PBE predicts that Cd<sub>5</sub>S<sub>2</sub>Se<sub>2</sub>Te (#119) has a computed direct gap E<sub>g</sub>,dir of 0.420 eV.
LDA predicts that Ga<sub>3</sub>AlP<sub>3</sub>As (#8) has a computed direct gap E<sub>g</sub>,dir of 1.389 eV.
GW (G0W0@PBE) gives ordered W<sub>0.5</sub>Mo<sub>0.5</sub>O<sub>3</sub> (#38) a computed direct gap E<sub>g</sub>,dir of 2.665 eV.
HSE06@PBE gives a sheet of SnGeSeTe a computed direct gap E<sub>g</sub>,dir of 0.960 eV.
LDA predicts that Zn<sub>4</sub>WO<sub>7</sub> (#216) has a computed direct gap E<sub>g</sub>,dir of 2.740 eV.
PBEsol gives TaO<sub>2</sub>F (#123) (-1.2% strain applied along the [001] axis) a computed direct gap E<sub>g</sub>,dir of 2.469 eV. Measurements on unstrained TaO2F (Pm-3m) find an optical gap of 4.1 eV (powder, diffuse reflectance).
HSE06@PBE gives a sheet of Hf2Pt2Se3S5 (+1.5% biaxial strain in its plane) a computed direct gap E<sub>g</sub>,dir of 2.116 eV.
r2SCAN gives PbHgZnTe<sub>3</sub> (#156) a computed direct gap E<sub>g</sub>,dir of 0.795 eV.
RPBE gives an atomically thin sheet of ordered W<sub>0.5</sub>Mo<sub>0.5</sub>Te<sub>2</sub> (+2% in-plane biaxial strain) a computed direct gap E<sub>g</sub>,dir of 1.008 eV.
HSE06 predicts that scheelite-type AgTcO4 (I41/a) has a computed direct gap E<sub>g</sub>,dir of 2.925 eV.
r2SCAN gives MgZnO2 (P3m1) (-3% biaxial strain in the (10-10) plane, other dimensions held) a computed direct gap E<sub>g</sub>,dir of 3.336 eV. In experiments on MgZnO2 (alloy, P63mc), the band gap is 4.5 eV (film).
r²SCAN+rVV10 gives W3MoSSe7 (P3m1) (+2% biaxial strain in the (0001) plane, other dimensions held) a computed direct gap E<sub>g</sub>,dir of 1.050 eV.
PBE gives LaTaO<sub>4</sub> (#115) a computed direct gap E<sub>g</sub>,dir of 2.672 eV.
PBEsol0 gives ordered In<sub>0.5</sub>Ga<sub>0.5</sub>As (#31) a computed direct gap E<sub>g</sub>,dir of 1.205 eV. Experimentally, In0.5Ga0.5As (alloy, F-43m) has a band gap of 0.75 eV.
HSE06@PBE predicts that ordered Cd<sub>0.125</sub>Zn<sub>0.875</sub>S (#156) (applied [0001]–[1-100] shear of +3.6%) has a computed direct gap E<sub>g</sub>,dir of 2.559 eV.
LDA gives WMo3S6Se2 (Cm) a computed direct gap E<sub>g</sub>,dir of 1.404 eV.